DFT results

crystal & space group & system & functional & atomic volume [Å^3/atom] & experiment \\
\hline
SiSn & Pmma & -1.6% biaxial strain in the (001) plane & DFT (PBEsol) & 26 & - \\
zinc blende cadmium monosulfide & - & -1.5% biaxial strain in the (001) plane & DFT-LDA & 24 & unstrained CdS (F-43m): volume 24.81 Å³/atom (diffraction) \\
anatase-type SnO2 & I41/amd & -1.5% biaxial strain in the (100) plane & rigid-ion Morse (force field) & 13 & unstrained SnO2 (P42/mnm): volume 11.91 Å³/atom (diffraction) \\
PtCu2 & Fm-3m & - & r2SCAN meta-GGA & 16 & - \\